Simulation summary

Compound & Symmetry & Case & Functional & Result & lab value \\
\hline
KCuO & I4/mmm & - & an independent-particle absorption spectrum (r2SCAN, shifted to HSE06's gap) & high-frequency dielectric constant ε∞ in the independent-particle approximation 3.52; νd 11.8; difference in optical absorption threshold between polarizations 0.62 eV; computed blueshift of the optical absorption onset from the electronic band gap 0.20 eV & - \\
lutetium iridium beryllium boride LuIr2BeB & P4/nmm & - & r2SCAN & ρ 14.13 g/cm³; formation energy with respect to competing phases 38 meV per atom; atomization energy per atom 6.45 eV atom⁻¹; DOS at the Fermi level 0.27 per eV per atom & - \\
tetragonal zircon BiVO4 & I41/amd & temperature: 300 & Boltzmann equation in PET-MAD, on a structure that the potential relaxed and DFT didn't & mean phonon thermal conductivity κph at 300 K from the Peierls-Boltzmann equation with a learned interatomic potential 2.11 W/(m·K); lattice thermal conductivity (LTC) along the highest-LTC direction, MLFF-based BTE, 300 K 3.18 W/(m·K); smallest principal value of the MLIP-based BTE lattice thermal conductivity tensor at 300 K 1.58 W/(m·K); highest-to-lowest directional ratio of lattice thermal conductivity κl at 300 K obtained by solving the BTE with a machine learning potential (MLP) 2.02; average isotopically pure lattice thermal conductivity at 300 K (BTE, machine-learning potential) 2.11 W/(m·K); mean relative phonon linewidth at 300 K (BTE, machine-learning potential) 6.0 % & BiVO4 (C2/c): thermal conductivity 1.74 W/(m K) (polycrystal, 96% dense, 295 K, laser flash diffusivity with DSC heat capacity) \\
potassium platinum boride K2Pt2B & I4cm & - & r2SCAN & width of the transparency window above the lowest plasmon 0.05 eV; spectral bandwidth of optical hyperbolicity 0.17 eV; C*ab 8; lightness index L* 49; CIELAB a* 4; CIE 1976 colour parameter b* -7 & - \\
hexagonal gallium telluride & - & - & HSE06+D3 & computed bandgap energy 0.6 eV & GaTe (P63/mmc): smallest direct gap 1.45 eV (film, optical transmission) \\
lead platinum oxide PbPtO2 & Imma & - & HSE06 & E_f -0.8 eV atom⁻¹ & - \\
Li5Pd2Ga intermetallic & P-4m2 & wavelength: 633, thickness: 10 & PBEsol, from the optical spectrum & intraband plasma energy ħω_p 5.24 eV & - \\
YMgHg2 intermetallic & Fm-3m & - & r2SCAN & ρ 9.43 g/cm³; formation energy with respect to competing phases -87 meV per atom; atomization energy per atom 2.21 eV atom⁻¹; DOS at the Fermi level 0.29 per eV per atom & - \\